Computed values

| Formula | Symmetry | Case | Functional | Remark | Result | measured |
|---|---|---|---|---|---|---|
| Ti3Co2Au3 intermetallic | P-62m | - | r2SCAN | - | volume 14.9 Å³ per atom | - |
| Ir2MgNiZn2Zr3 | Amm2 | - | PBEsol | - | volume 16.7 Å³ per atom | - |
| Ca3GeO | Imma | +0.75% uniaxial strain along [010] | HSE06 | - | volume 21.1 Å³ per atom | unstrained Ca3GeO (Pm-3m): volume 21.14 Å³/atom (diffraction) |
| Mg8Cu5AuGe2 | C2/m | - | PBEsol | - | density of states within about 0.4 eV of the Fermi level 0.285 states/eV per atom | - |
| samarium scandium phosphide (SmScP2) | R-3m | on the lattice of LaScP2 | PBEsol | - | calculated band gap 0.00 eV | - |
| tantalum niobium oxide (TaNbO4) | R3m | - | HISS+SOC | - | density of states within about 0.2 eV of the Fermi level 0.743 states/eV per atom | - |
| Mg5HgS4Se2 | P3m1 | -4.5% biaxial strain in the (11-20) plane | MACE-MPA-0 (machine-learned potential) | - | volume 24.2 Å³ per atom | - |
| Co7Sn intermetallic | Fm-3m | +2.4% uniaxial strain along [110] | LAK | - | calculated band gap 0.00 eV | - |
| calcium vanadium selenide (CaV2Se4) | Pnma | - | PBEsol | - | net magnetic moment 0.57 μB per atom | - |
| Br2CdI4InRb | C2 | -0.75% biaxial strain in the (001) plane | HSE06 | - | calculated band gap 2.99 eV | - |
| C2H9N4O4As | Cc | on the lattice of C2H9N4O4P | rVV10 | doubtful | hole mass (harmonic mean over directions) 4.091 m_e | - |
| zirconium selenide (ZrSe3) | Cmcm | at 2 GPa | LDA | doubtful: the gap is so narrow that the bands may be crossed or inverted | calculated smallest direct gap 0.368 eV | - |
| SnS2 | - | sheet, +3% biaxial strain in its plane | PBEsol+D3(BJ) | - | ionization potential 6.92 eV | - |
| AgGaP2Se6 | P-31c | +1% biaxial strain in the (0001) plane | r2SCAN+D3(BJ) | - | volume 23.8 Å³ per atom | unstrained AgGaP2Se6 (P-31c): volume 23.44 Å³/atom (diffraction) |
| Sn4Si7C | P3m1 | - | PBEsol | - | calculated band gap 0.00 eV | - |
| TiW2Mo4Al intermetallic | R3m | +1% uniaxial strain along [0001] | r2SCAN | - | lattice constant a 4.450 Å; lattice constant c 43.83 Å; density 10.95 g/cm³; mean distance to the nearest neighbour 2.705 Å; shortest distance from Mo to its first shell of neighbours 2.678 Å; longest distance from Mo to its first shell of neighbours 3.193 Å | - |